Computed values

| Compound | Symmetry | System | Functional | Remark | Result | expt. |
|---|---|---|---|---|---|---|
| caesium tin iodide | Pnma | - | PBE0 | it relaxed far from the starting structure | calculated electronic band gap 1.82 eV | - |
| stephanite (Ag5SbS4) | - | - | r2SCAN meta-GGA | - | cohesive energy 3.04 eV atom⁻¹ | - |
| rock-salt RbBr | Fm-3m | - | LAK | - | mean atomic volume 40.4 Å3/atom | volume 40.65 Å³/atom (diffraction) |
| diamond (carbon) | - | at the r²SCAN equilibrium geometry | G0W0 from r²SCAN | - | calculated electronic band gap 5.76 eV | band gap 5.47 eV (diamond, undoped) |
| tetragonal thallium monoselenide | - | - | HSEsol | - | a 7.982 angstrom; c lattice constant 6.953 angstrom | a = 8.036, c = 7.014 Å (TlSe type (tI16)) |
| IrSn2 | Fm-3m | - | PET-OMATPES (a learned potential that was trained on r²SCAN), at its own relaxed structure and not DFT's | - | formation energy -0.31 eV atom⁻¹ | - |
| α-Cd3P2 | P42/nmc | - | r²SCAN0 | - | formation energy -0.19 eV atom⁻¹ | formation enthalpy -113 kJ/mol (298 K) |
| bismuth zinc oxyborate | Pba2 | at the r²SCAN equilibrium geometry | an optimally tuned hybrid with spin-orbit coupling | - | calculated minimum direct energy gap 4.25 eV | - |
| trimagnesium diborate | Pnnm | - | PBE0 | - | calculated minimum direct energy gap 8.36 eV | - |
| Na2ZnSn2S6 | Fdd2 | - | r²SCAN+rVV10 | - | calculated electronic band gap 2.18 eV | band gap 2.71 eV (orthorhombic) |
| KTA (KTA) | - | - | BLYP | - | calculated electronic band gap 3.12 eV | optical gap 3.29 eV (along a, polarized transmission) |
| cubic thallium sesquioxide | - | - | revPBE+D3 | - | a 10.708 angstrom | a = 10.57 Å (D5_3 (bixbyite type)) |
| PbFCl-type bismuthyl bromide | - | - | LAK | - | a 3.987 angstrom; c lattice constant 8.526 angstrom | a = 3.928, c = 8.116 Å (tetragonal) |
| Bi2Ga4O9 | Pbam | - | HSE06+D3 | - | a 7.881 angstrom; b-axis length 8.246 angstrom; c lattice constant 5.869 angstrom | a = 7.93, b = 8.31, c = 5.92 Å (diffraction, on the paper's own axes) |
| C15 NbCr2 | - | - | revPBE | - | single-crystal elastic constant C33 295 GPa; single-crystal elastic constant C44 69.5 GPa; single-crystal elastic constant C66 69.5 GPa | - |
| D03 triiron silicide | - | - | PBE0 | - | Fe spin moment 2.99 μB | ordered moment 1.35 μB (DO3 ordered, for Fe, polarized neutron diffraction) |
| delafossite copper(I) aluminate | R-3m | - | DFT (PBE) | - | formation energy -2.04 eV atom⁻¹ | - |
| monocalcium gallate | Pna21 | - | r²SCANh | - | calculated minimum direct energy gap 4.69 eV | - |
| cooperite (platinous sulfide) | - | - | DFT (PBE) | - | a 3.536 angstrom; c lattice constant 6.108 angstrom | a = 3.469, c = 6.109 Å (tetragonal, B17) |
| galena (lead sulphide) | - | - | revTPSS | - | calculated electronic band gap 0.39 eV | band gap 0.41 eV (bulk) |
| RbSn2Br5 | I4/mcm | structure from r2SCAN with the rVV10 vdW correction | HSE06 hybrid DFT | - | calculated electronic band gap 3.03 eV | optical gap 3.2 eV (powder, optical spectroscopy) |
| rutile TiO2 | P42/mnm | - | PBE0 | - | bulk modulus 242 GPa | bulk modulus 224 GPa (rutile) |
| UAs2 | P4/nmm | - | DFT-LDA | - | a 3.887 angstrom; c lattice constant 7.846 angstrom | a = 3.962, c = 8.134 Å |
| Heusler Co2FeGe | - | - | r²SCANh | - | Co spin moment 1.58 μB; Fe spin moment 3.24 μB | ordered moment 2.56 μB (for Fe, 5 K, powder neutron diffraction) |